Calculations on Al3NP2 (P3m1) with B3PW91 yield a computed lowest direct bandgap of 1.389 eV.
With r2SCAN meta-GGA, we obtain for In2 S3 Se1 Zn1 (Cm, monoclinic) (remark: without LO-TO splitting) an ω_max(Γ) of 331 cm-1.
With DFT (PBEsol), we obtain for Al2 H2 Sr1 (P-3m1, trigonal) a K_0 of 44 GPa.
With PET-OMat-S (machine-learned potential), we obtain for Ca3 La3 Pd2 Pt1 Rh3 (C2, monoclinic) a v_t (polycrystal) of 1.814 km s⁻¹ and a Debye temperature from elastic constants of 210.5 K.
With vdW-DF3-opt1, we obtain for Se3 Sn1 Sr2 (P-3m1, trigonal) an E_form of -1.59 eV atom⁻¹.
Calculations on As1 B2 Sb1 (R3m, rhombohedral) with HSE12s yield a computed lowest direct bandgap of 2.109 eV.
With HSE06 hybrid DFT, we obtain for Al1 Ga2 Ge1 (P4/mmm, tetragonal) an E_form of 0.15 eV atom⁻¹.
Calculations on Al3 P1 Sb2 (Imm2, orthorhombic) ((001) plane strained biaxially by +3%) with PET-OMat-S (machine-learned potential) yield an orientation-averaged phonon thermal conductivity at room temperature of 26.01 W/m·K and an isotopically pure lattice thermal conductivity κ_pure at room temperature, averaged over x, y and z of 26.55 W/m·K.
Calculations on Au1 Pt3 (P4/mmm, tetragonal) with r2SCAN meta-GGA yield a resistivity–mean free path product in the basal plane of 5.658 10⁻¹⁶ Ω m² and a ρλ along the c-axis of 6.726 10⁻¹⁶ Ω m².
With HSE06+D3(BJ), we obtain for Pt3 S1 Se2 Te3 (P3m1, trigonal) (uniaxially strained by +1% along [1-100]) a density of states N(E) averaged over approximately E_F ± 0.2 eV of 0.241 states/eV per atom, an elastic strain energy of 0.986 meV atom⁻¹ and a σ (uniaxial, tension positive) of 1.511 GPa.
With rVV10, we obtain for ordered AgBr1.5Cl0.5 (Pm, monoclinic) an atomic volume of 27.3 Å^3/atom.
With DFT (PBEsol), we obtain for cotunnite (PbCl2) (Pnma) (at 8 GPa) a K_0 of 75 GPa. In the lab, PbCl2 (Pnma) at ambient pressure shows a bulk modulus of 34 GPa.
Calculations on Cd2 Mg2 Se1 Te3 (P3m1, trigonal) (+3% [1-100]/[11-20] shear strain) with DFT (PBEsol) yield a frequency of the lowest Γ-point optical mode (negative values denote imaginary frequencies) of 22.51 cm-1.
With DFT (PBEsol), we obtain for Al1 O6 Pb2 Ta1 (Fm-3m, cubic) an average electron effective mass of 0.26 m_0.
With PET-OMat-S (machine-learned potential), we obtain for cubic GaSb an orientation-averaged phonon thermal conductivity at room temperature of 24.27 W/m·K and an isotopically pure lattice thermal conductivity κ_pure at room temperature, averaged over x, y and z of 24.81 W/m·K. Experimentally, it has a thermal conductivity of 40 W/(m K) (300 K).
Calculations on Cd1 Sc1 Zr4 (Cmmm, orthorhombic) with HSE06 hybrid DFT (remark: doubtful: it relaxed to a cell whose proportions differ from the given one's by over 8%) yield an atomic volume of 23.2 Å^3/atom.
With r2SCAN meta-GGA, we obtain for ordered AlAs0.4Sb0.6 (R-3m, rhombohedral) ((11-20) plane strained biaxially by -2%) (remark: without LO-TO splitting) an ω_max(Γ) of 295 cm-1.
Calculations on Ag2 Mg1 Pb1 S4 (P-42m, tetragonal) with r2SCAN meta-GGA yield an atomic volume of 24.6 Å^3/atom.
Calculations on AgZnAlSe3 (Cm) with r2SCAN meta-GGA yield an atomic volume of 24.0 Å^3/atom.
With AM05, we obtain for MgMoO4 (C2/c) an average electron effective mass of 4.18 m_0.
Calculations on O12 Pb3 Sr4 Zr1 (P-1, triclinic) ((010) plane strained biaxially by +0.8%) with r2SCAN meta-GGA yield a static dielectric constant κ of 25.3.
With PBEsol on HSE06 bands + spin-orbit coupling, we obtain for Zn2SeTe (R3m) (+1% biaxial strain in the (0001) plane) a μ_n (directional avg., T = 300 K) of 708.5 cm²/(V s), an electron mobility μ_n (avg. in strained plane, T = 300 K) of 691.9 cm²/(V s), an out-of-plane electron mobility at room temperature under in-plane strain of 741.6 cm²/(V s), a Tr(μ_h)/3 at room temperature of 153.2 cm²/(V s), a 300 K average hole mobility in the plane of the applied strain of 207.5 cm²/(V s) and a hole mobility perpendicular to the strained plane at room temperature of 44.72 cm²/(V s).
With r2SCAN+rVV10, we obtain for Cd3 Mn3 Se4 Te2 (P3m1, trigonal) (remark: not the ground state) an E_form of -0.69 eV atom⁻¹.
With DFT (PBEsol), we obtain for Hf3SnO8 (I-42m) (+1.2% biaxial strain in the (001) plane) (remark: without LO-TO splitting) an ω_max(Γ) of 682 cm-1.